Computed values

crystal, symmetry, case, theory, remark, result, experimental value
ordered Hf₀.₅Ti₀.₅Si₂, Amm2, "(010) face, 3.6 Å film", AM05, -, DOS near EF (about ±0.2 eV) 0.954 states/eV per atom, -
C11b Hf₂Cu, -, "(001) face, 11.2 Å film", WC, -, DOS near EF (about ±0.2 eV) 1.794 states/eV per atom, -
D0a MoNi₃, -, "(100) face, 6.3 Å film", DFT-r2SCAN, -, DOS near EF (about ±0.2 eV) 0.950 states/eV per atom, -
CoTe₂ (cobalt ditelluride), -, "slab model of the (010) surface, about 9 Å thick, with Se for the outermost Te", DFT-r2SCAN, -, DOS near EF (about ±0.2 eV) 0.772 states/eV per atom, -
VSn₂, Fddd, "(010) face, 7.1 Å film", DFT-PBE, -, DOS near EF (about ±0.2 eV) 0.911 states/eV per atom, -
TiRuO₄, -, "slab model of the (010) surface, about 13 Å thick ({110} on the underlying tetragonal axes), with Se for the outermost O", WC, -, DOS near EF (about ±0.2 eV) 0.609 states/eV per atom; spin polarisation near the Fermi level -2.94 %; maximum local spin moment 0.431 μB, -
face-centered cubic cobalt metal, -, "(111) face, 4.1 Å film", DFT-r2SCAN, -, DOS near EF (about ±0.2 eV) 0.578 states/eV per atom; spin polarisation near the Fermi level -54.09 %; maximum local spin moment 2.008 μB, -
TiCuSb, P63/mmc, -, DFT-PBE, -, DOS near EF (about ±0.2 eV) 1.198 states/eV per atom, -
MnS (manganous sulfide), Fm3̄m, -, DFT-PBE, not the ground state, DOS near EF (about ±0.2 eV) 0.618 states/eV per atom; mean Fermi speed 5.797 10⁵ m/s; spin polarisation near the Fermi level -20.94 %; maximum local spin moment 3.756 μB, "ordered moment = 4.54 μB (for Mn, at 4.2 K, by neutron diffraction)"
LuHf₂Zr, P6̄m2, "(112̄0) face, 6.4 Å film", DFT-PBE, -, DOS near EF (about ±0.2 eV) 1.168 states/eV per atom, -
S-MgCuAl₂, -, "(001) face, 10.6 Å film", DFT-PBEsol, -, DOS near EF (about ±0.2 eV) 0.458 states/eV per atom, -
Zr (zirconium), -, "slab model of the (0001) surface, about 13 Å thick", DFT-PBE, -, DOS near EF (about ±0.2 eV) 1.247 states/eV per atom, -
IrPtO₄, Cmmm, -, DFT-PBE, -, DOS near EF (about ±0.2 eV) 0.696 states/eV per atom, -
AlVSe₄, P2/m, -, PBE+D3(BJ), -, DOS near EF (about ±0.2 eV) 0.455 states/eV per atom; spin polarisation near the Fermi level 39.36 %; maximum local spin moment 0.536 μB, -
oP10-iron tetraboride, -, -, SCAN, -, DOS near EF (about ±0.2 eV) 0.273 states/eV per atom, -
rock-salt lanthanum monoselenide, -, "(110) face, 10.6 Å film", DFT (LDA), -, DOS near EF (about ±0.2 eV) 0.727 states/eV per atom, -
Ce₂NiSi₃, P6̄m2, -, DFT-PBEsol, doubtful, DOS near EF (about ±0.2 eV) 1.033 states/eV per atom, -
RuP (ruthenium monophosphide), -, "slab model of the (100) surface, about 8 Å thick, with As for the outermost P", DFT (LDA), -, DOS near EF (about ±0.2 eV) 0.790 states/eV per atom, -
IrNiGe₂, Pmn2₁, -, DFT-PBEsol, doubtful, DOS near EF (about ±0.2 eV) 0.198 states/eV per atom, -
LiZn₃, P6₃/mmc, "(0001) face, 4.3 Å film", DFT-r2SCAN, -, DOS near EF (about ±0.2 eV) 0.363 states/eV per atom, -
Ti, Fm-3m, "(110) surface, 14.3 Å film", revPBE, -, DOS near EF (about ±0.2 eV) 1.550 states/eV per atom, -
Tl (elemental thallium), Im3̄m, "(111) face, 5.7 Å film", DFT-PBEsol, doubtful, DOS near EF (about ±0.2 eV) 0.576 states/eV per atom, -
AgPb, Pm3̄m, "(110) face, 12.9 Å film", DFT-PBE, -, DOS near EF (about ±0.2 eV) 0.407 states/eV per atom, -
Cu₆Zn, C2/m, "(100) face, 10.3 Å film", DFT-PBEsol, doubtful, DOS near EF (about ±0.2 eV) 0.258 states/eV per atom, -